Simulation summary

| crystal | space group | case | measured | method | remark | workfunction [eV] |
|---|---|---|---|---|---|---|
| (11-20) CoAg surface | P-6m2, hexagonal | thickness t = 8.1 Å | - | DFT (PBE) | - | 4.18 |
| TaTi2Se6 | - | P substitutional on Se (next to 3 Ti) in a sheet, dopant: P, 5.56% | - | DFT-LDA | - | 5.38 |
| (0001) Au2InGa2 surface | P63/mmc, hexagonal | thickness t = 6.4 Å | - | DFT (PBEsol) | doubtful: the k-mesh, or the interpolation on it, may be too coarse | 4.18 |
| TaMoN | P4/nmm | (100) surface, 7.7 Å film | - | WC | - | 4.02 |
| (001) CrB-type NbB surface | - | thickness t = 7.9 Å | NbB (Cmcm): work function 3.61 eV (298 K) | DFT (PBE) | - | 3.41 |
| CoCu | R-3m | (11-20) surface, 8.6 Å film | - | AM05 | - | 4.26 |
| InBi | P4/nmm | (001) surface, 19.6 Å film | - | DFT (PBE) | - | 4.29 |
| (100) rutile VO2 surface | P42/mnm, tetragonal | thickness t = 9.1 Å | VO2 (P21/c): work function 4.81 eV | DFT (PBEsol) | - | 5.71 |
| (010) CoNiGeSi surface | Pmn21, orthorhombic | thickness t = 15.8 Å | - | DFT (PBE) | - | 4.68 |
| LaZrBr2 | R3m, rhombohedral | isolated sheet, 2-layer-thick film | - | PBE+D3(BJ) | doubtful | 4.18 |
| (001) ScZr2C3 surface | I4/mmm, tetragonal | thickness t = 20.8 Å | - | DFT (PBE) | - | 4.49 |
| (11-20) 1T-PdTe2 surface | - | thickness t = 8.1 Å | - | DFT (PBEsol) | - | 4.70 |
| (111) W surface | - | thickness t = 14.6 Å | work function 4.35 eV (single crystal, (111) face) | DFT (PBE) | - | 4.14 |
| (110) AgCuAl2 surface | P4mm, tetragonal | thickness t = 9.9 Å | - | PBE+D3(BJ) | - | 4.36 |
| ordered ThSi0.5Ge0.5 | - | (010) slab, thickness t ≈ 12 Å (ordered-cell indices), Sc substitution at the outermost Th sites | - | r2SCAN meta-GGA | - | 3.71 |
| (110) CsCl-type RuSi surface | - | thickness t = 6.1 Å | - | DFT-LDA | - | 5.21 |
| RuNiAl3 | I4mm | (100) surface, 7.6 Å film | - | DFT (PBE) | - | 4.21 |
| (100) MnVO4 surface | Cmmm, orthorhombic | thickness t = 6.3 Å | - | RPBE | - | 6.19 |
| (10-10) Cu2Al3 surface | P-3m1, trigonal | thickness t = 10.8 Å | - | PBE+D3(BJ) | - | 4.55 |
| FeB-type TiSi | Pnma | (010) surface, 3.6 Å film | - | DFT-LDA | - | 4.25 |
| GaSe | - | neutral Ga vacancy in a sheet, 36-atom cell | - | r2SCAN meta-GGA | - | 5.85 |
| Ti3TaNi2Al6 | P2/m | (100) surface, 20.2 Å film | - | DFT (PBEsol) | - | 4.79 |
| ScIr3 | - | (111) slab, about 9 Å thick, with titanium in place of the outermost scandium | - | DFT (PBE) | - | 4.89 |
| TaAs | I41md | (110) surface, 4.9 Å film | - | DFT (PBEsol) | - | 4.60 |
| (110) rock-salt TaC surface | - | thickness t = 4.8 Å | TaC (Fm-3m): work function 4.38 eV | DFT (PBEsol) | - | 4.32 |
| (10-11) Ta2VN3 surface | P-62m, hexagonal | thickness t = 7.2 Å | - | DFT (PBEsol) | - | 3.95 |
| (110) Fe3Co2Ni surface | P4/mmm, tetragonal | thickness t = 8.1 Å | - | DFT (PBE) | - | 4.77 |
| (100) IrCo2Pt surface | I-4m2, tetragonal | thickness t = 7.3 Å | - | DFT (PBE) | - | 4.69 |
| TiNbSi4 | F222 | (110) surface, 6.2 Å film | - | r2SCAN meta-GGA | - | 4.19 |
| ordered TiSTe0.5Se0.5 | - | isolated sheet | - | DFT-LDA | doubtful | 5.33 |
| (001) C11b NbSi2 surface | - | thickness t = 4.1 Å | NbSi2 (P6222): work function 4.18 eV (298 K) | DFT-LDA | - | 4.48 |
| (100) PdSeS surface | Pca21, orthorhombic | thickness t = 5.7 Å | - | DFT (PBEsol) | - | 4.95 |